DFT results

Sr2BiNbO6 in P4/mmm by LDA (remark: doubtful: it includes the strain energy of another functional's geometry) → formation energy -2.60 eV per atom
Mg2Zn2TeSe3 in R3m by PBEsol → formation energy -0.79 eV per atom
LuScTa2O8 in I-4 by WC (remark: doubtful: it includes the strain energy of another functional's geometry) → formation energy -3.22 eV per atom
BAl3P2As2 in Pmm2 by PBEsol → formation energy -0.26 eV per atom
GeSi3 in R3m by PBEsol → formation energy 0.01 eV per atom
EuLu2O4 in Pnma by PBE+U → formation energy -3.83 eV per atom
wurtzite CdSe by SevenNet-0 (machine-learned potential) (remark: doubtful: it includes the strain energy of another functional's geometry) → formation energy -0.62 eV per atom [measured: formation enthalpy -34.6 kcal/mol (wurtzite, 298 K)]
IrPb in Pm-3m by LDA (remark: doubtful: it includes the strain energy of another functional's geometry) → formation energy 0.62 eV per atom
TaNbP2 in Pmc21 by revPBE (remark: doubtful: it includes the strain energy of another functional's geometry) → formation energy -0.23 eV per atom
Ga4O in P-43m by rev-vdW-DF2 → formation energy -0.34 eV per atom
TaNb2C3 in Amm2 by PBEsol → formation energy -0.22 eV per atom
BaSrRu2O6 in Pmma, Pmma order with 67% unlike pairs by PBE (remark: doubtful: it includes the strain energy of another functional's geometry) → formation energy -1.72 eV per atom
ScBN2 in P3m1 by PET-OMat-S (machine-learned potential) → formation energy -0.76 eV per atom
CsKPb2Br6 in P4/mmm by PBEsol → formation energy -1.34 eV per atom
ReMoS4 in P-6m2 by rev-vdW-DF2 → formation energy -0.78 eV per atom
Co6MoSi6 in P6/mmm by PBE → formation energy -0.47 eV per atom
Ba2HfSnSe6 in P-3m1 by SevenNet-l3i5 (machine-learned potential) → formation energy -1.32 eV per atom
CsCl-type ZrRh by SevenNet-0 (machine-learned potential) → formation energy -0.74 eV per atom
CuGaSeTe in I212121 by r2SCAN → formation energy -0.44 eV per atom
Pd3Y2AlI2 in I-4m2 by PBE (remark: doubtful: it includes the strain energy of another functional's geometry) → formation energy -0.89 eV per atom
RuCo2Cu in Cm by PBE → formation energy 0.21 eV per atom
PtNiSi in F-43m by PBEsol → formation energy -0.22 eV per atom
Sb3AsSe3 in R3m by WC (remark: doubtful: it includes the strain energy of another functional's geometry) → formation energy -0.02 eV per atom
Zn4TeSeS2 in Cm by revPBE → formation energy -0.63 eV per atom
BN in P63/mmc, starting from the NiAs-type structure by rev-vdW-DF2 → formation energy 0.40 eV per atom [measured: BN (hexagonal (graphite-like), P63/mmc): formation enthalpy -254 kJ/mol]
Cu2ZnSnS4 in I-4 by rSCAN (remark: doubtful: it includes the strain energy of another functional's geometry) → formation energy -0.60 eV per atom [measured: formation enthalpy -467.6 kJ/mol]
Mg2ScV in Pmmm, spins ferromagnetic by PBE → formation energy 0.24 eV per atom
CuNiWO4 in Cmcm by PBE+U → formation energy -1.31 eV per atom
Hf3Si3N8 in Imm2 by MACE-MPA-0 (machine-learned potential) → formation energy -1.12 eV per atom
ZrVC2 in P4/mmm by r2SCAN → formation energy -0.60 eV per atom
TiCoAs in Pnma by PBE → formation energy -0.79 eV per atom
Pt3CuAl4 in R3 by PBEsol → formation energy -0.87 eV per atom